rhombohedral InN5Sc4 in R-3m by GGA-PBEsol => hole mass (harmonic mean over directions) 0.382 m_e
cubic Fe2Np in Fd-3m by GGA-PBEsol => magnetic moment 0.31 μB per atom; vs experiment: saturation moment per atom 0.867 μB (cubic Laves phase (MgCu2 type), magnetization)
ZrPd3 in Pm-3m, on the lattice of YPd3 by PET-OMAD-S (machine-learned potential) => longitudinal speed of sound in a polycrystal 4.641 km/s, transverse speed of sound in a polycrystal 2.567 km/s, elastic Debye temperature 333.3 K
orthorhombic CaO3Zr, biaxially strained by +2.4% in the (010) plane by HSE => lattice constant a 5.901 Å, lattice constant b 7.908 Å, lattice constant c 5.716 Å, density 4.465 g/cm³, mean distance to the nearest neighbour 2.157 Å, shortest distance from Zr to its first shell of neighbours 2.082 Å; vs experiment: CaO3Zr (Pnma): a = 5.761, b = 8.021, c = 5.594 Å (on the paper's own axes); unstrained CaO3Zr (perovskite type, Pnma): density 4.621 g/cm³ (X-ray cell volume)
wurtzstannite Cu2Se4SiZn, biaxially strained by -1% in the (010) plane by r²SCAN => volume 20.9 Å³ per atom
tetragonal AsMnSrZn in P4/nmm by PBEsol+DMFT => largest lasting moment of a d shell in the paramagnet 2.477 μB, largest instantaneous moment of a d shell 2.953 μB
MgMn2Hg2Te5 in Imm2 by PET-OMat-S (machine-learned potential) (remark: without LO-TO splitting) => highest zone-center phonon 255 cm⁻¹
orthorhombic FeNi2PtSi5 in Imm2 by LDA (remark: doubtful) => largest spin moment on one atom 0.001 μB
cubic RhTeZn in F-43m, constrained to the MnRhTe lattice by HSE => calculated band gap 0.00 eV
tetragonal InNbRuSc in P4mm, +1.6% uniaxial deformation along [100] by r²SCAN => volume 18.8 Å³ per atom
orthorhombic Co3Ni2Ru in Amm2 by LDA => magnetic moment 0.82 μB per atom
cubic AuPd4Y in F-43m by GGA-PBEsol => volume 16.9 Å³ per atom
orthorhombic AsInO4 in C222_1 by SCAN0 => calculated band gap 5.45 eV
trigonal Al5InP3Sb3 in P3m1 by HSE03 => calculated band gap 0.16 eV
monoclinic Br6C6 in P2_1/c by r2SCAN+D3(BJ) => volume 21.0 Å³ per atom
Zn2Sn2GeO8 in C2/m by GGA-PBEsol (remark: doubtful) => hole mass (harmonic mean over directions) 3.744 m_e